Calculated properties

Crystal; Symmetry; Case; experiment; Functional; Calculated band gap [eV]
Bi3SbTe6; Pm, no. 6; -; -; HSE06@PBE; 0.69
MnPtTe2; P-3m1, no. 164; (10-10) slab, 7.4 Å thick film; -; PBE; 0.00
GaAl2As3; Immm, no. 71; (001) slab, 22.4 Å thick film; -; PBEsol; 0.00
TiO2; Pnma, no. 62; (001) slab, 9.0 Å thick film; bulk TiO2 (tetragonal): band gap 3.1 eV; PBE; 2.66
CaAl2Si2-type BaCd2As2; -; (10-11) slab, 6.9 Å thick film; bulk BaCd2As2 (P-3m1): band gap 0.73 eV (powder, photoluminescence); HSE06@PBE; 1.07
PbBrI; P3m1, no. 156; atomically thin sheet, 1-layer-thick film; -; HSE06@PBE; 3.48
In2GaAs2Sb; Imm2, no. 44; (010) slab, 6.5 Å thick film; -; HSE03; 0.70
PbCd4Se5; Imm2, no. 44; (100) slab, 8.9 Å thick film; -; optB88-vdW; 1.22
Zn7CdS4Se3Te; Pm, no. 6; -; -; PBEsol; 0.68
orthorhombic GeS; Pnma; -; band gap 1.6 eV; HSE06@PBE; 1.71
Li3Ga2AlO6; C2/m, no. 12; (100) slab, 12.9 Å thick film; -; HSE06@PBE; 3.90
SiGe; P63mc, no. 186; -; Si0.5Ge0.5 (alloy, amorphous): optical gap 1.45 eV (film, hydrogenated a-Si,Ge:H, about 50 at.% Ge, glow discharge, Tauc plot); GFN1-xTB (tight binding); 0.46